DFT results

r2SCAN gives hexagonal Ca1 In2 La1 Pt4 in P-6m2, no. 187 an E_f of -0.9 eV per atom.
DD-RSH-CAM predicts that a neutral O vacancy (site 3 of 8) in Mg5Zn3O8 in Pm (32-atom cell) has a calculated largest gap near EF of 3.987 eV and a calculated HOMO-LUMO gap of 3.987 eV.
r2SCAN gives tetragonal Hf4 N4 V1(110) in I4/m, no. 87 (thickness t = 14.6 Å) a ⟨dNN⟩ of 2.129 Å, a film thickness (nucleus to nucleus) of 13.63 Å and a minimum nearest-neighbour distance of 2.060 Å.
vdW-DF2 predicts that a zirconium dopant on a copper site in trigonal Al3 Cu2 in P-3m1, no. 164 (1 out of 18) (remark: doubtful: it includes the strain energy of another functional's geometry) has an energy of substitution of 0.7 eV.
PET-OMat-S (machine-learned potential) predicts that a silicon dopant on an antimony site in tetragonal Sb1 Ti3 in I4/mmm, no. 139 (1 out of 9) has an energy of substitution of -0.3 eV.
HSE12s predicts that trigonal Fe1 H6 Mg1 Rb2(11-20) in P-3m1, no. 164 (thickness t = 9.0 Å) has a calculated energy gap of 2.7 eV.
PBEsol predicts that NbNi3 in R-3m has a volume of 12 A^3/atom. As measured, NbNi3 (Pmmn) has a volume of 12.32 Å³/atom (diffraction).
PBEsol gives CaTiPbO5 in P-1 a ρ_calc of 6.074 g/cm3, a ⟨dNN⟩ of 2.004 Å, a cell parameter a of 5.251 Å, a b-axis length of 6.195 Å, a unit cell dimension c of 7.389 Å and a mean Ti–neighbor distance (4 nearest neighbors) of 1.945 Å.
r2SCAN gives an antimony dopant on a selenium site in a sheet of ordered SnS1.5Se0.5 (1 out of 6) a total magnetic moment per cell of 1 μ_B and a largest atomic spin magnetic moment of 0.354 μ_B.
MACE-MPA-0 (machine-learned potential) gives a neutral missing yttrium atom in tetragonal In6 Y1 Zn1 in P4/mmm, no. 123 (32-atom simulation cell, with respect to the elemental phases) a formation enthalpy of 1.8 eV.
PET-MAD-S 1.6 (machine-learned potential) predicts that orthorhombic Au3 In5 Sb1 in Imm2, no. 44 has a volume of 24 A^3/atom.
EAM (force field) gives tetragonal Ag1 Zr4(101) in I4/m, no. 87 (thickness t = 10.7 Å) a surface energy per unit area of 1.7 J m-2.